Calculated properties

Q: What does LDA give for TaRhAl2 [P4/mmm]?
A: The density of states within about 0.2 eV of the Fermi level is 0.515 states/eV per atom and the mean Fermi velocity is 5.031 10⁵ m/s.

Q: What does PET-OMAD-S (machine-learned potential) give for rock-salt sodium bromide (at 4 gigapascals)?
A: The bulk modulus is 38 GPa.
When NaBr (Fm-3m) at ambient pressure is measured, the bulk modulus is 19.9 GPa (298 K).

Q: What does PET-OMAD-S (machine-learned potential) give for rutile ZnF2 [P42/mnm]?
A: The lowest optical phonon at the zone centre (negative if imaginary) is -40.53 cm⁻¹.

Q: What does r2SCAN give for Ti₂CuAl [P4/mmm]?
A: The lowest optical phonon at the zone centre (negative if imaginary) is 157.2 cm⁻¹.

Task: estimate the PBEsol result for γ-magnesium silver antimonide.
Answer: density of states within about 0.4 eV of the Fermi level 0.161 states/eV per atom, shear modulus (Hill average) 19.59 GPa, Young's modulus (Hill average) 53.59 GPa, elastic constant C11 79.41 GPa, elastic constant C12 61.49 GPa and elastic constant C44 32.83 GPa
When MgAgSb (I-4c2) is measured, the Young's modulus is 55 GPa (polycrystal, nanostructure, indentation).

Task: estimate the PBEsol result for Pt₃Cu [Pm-3m] (using the Au₃Cu cell parameters).
Answer: resistivity at 300 K 13 μΩ cm

Task: estimate the PBEsol result for beryllium carbide [Fm-3m] (ε_[111] = -0.8%, uniaxial).
Answer: longitudinal speed of sound in a polycrystal 14.60 km/s, transverse speed of sound in a polycrystal 9.820 km/s and elastic Debye temperature 1699 K

Task: estimate the r2SCAN result for K2CaF4 [I4/mmm].
Answer: lowest optical phonon at the zone centre (negative if imaginary) -38.84 cm⁻¹

Task: estimate the PBEsol+SOC result for WNbC₂ [P-6m2].
Answer: volume 11 Å³ per atom

Task: estimate the GW (G0W0 from PBE) result for hexagonal diamond silicon (ε_[11-20] = +0.5%, uniaxial).
Answer: calculated band gap 0.9 eV
In the lab, unstrained Si (4-layer polytype, P63/mmc) shows a band gap of 1.2 eV (optical transmission).

Q: What does PBEsol give for BeCdSSe [P3m1]?
A: The lattice constant a is 3.797 Å, the lattice constant c is 6.579 Å, the density is 4.698 g/cm³, the mean distance to the nearest neighbour is 2.284 Å, the shortest distance from Se to its first shell of neighbours is 2.193 Å and the longest distance from Se to its first shell of neighbours is 2.193 Å.

Q: What does PBEsol give for Ga₃PAs₂ [I-4m2]?
A: The lattice constant a is 3.950 Å, the lattice constant c is 16.76 Å, the density is 4.951 g/cm³ and the mean distance to the nearest neighbour is 2.409 Å.

Task: estimate the r2SCAN result for AgCNi₃ [Pm-3m].
Answer: calculated band gap 0.0 eV

Task: estimate the LDA result for 4H-zinc sulfide [P6₃mc].
Answer: calculated band gap 2.0 eV
Experimentally, it has a band gap of 3.85 eV (4H).

Q: What does SevenNet-l3i5 (machine-learned potential) give for Ti₃Ni₂ [P-3m1]?
A: The bulk modulus is 105 GPa.

Q: What does PBEsol give for Sn7Ge [P-43m]?
A: The density of states within about 0.4 eV of the Fermi level is 0.102 states/eV per atom, the shear modulus (Hill average) is 23.19 GPa, the Young's modulus (Hill average) is 59.20 GPa, the highest zone-centre vibration of the computed cell is 201.9 cm⁻¹, the energy of mixing from Ge and Sn in the Fd-3m structure is 21.17 meV/atom and the Poisson's ratio (Hill average) is 0.276.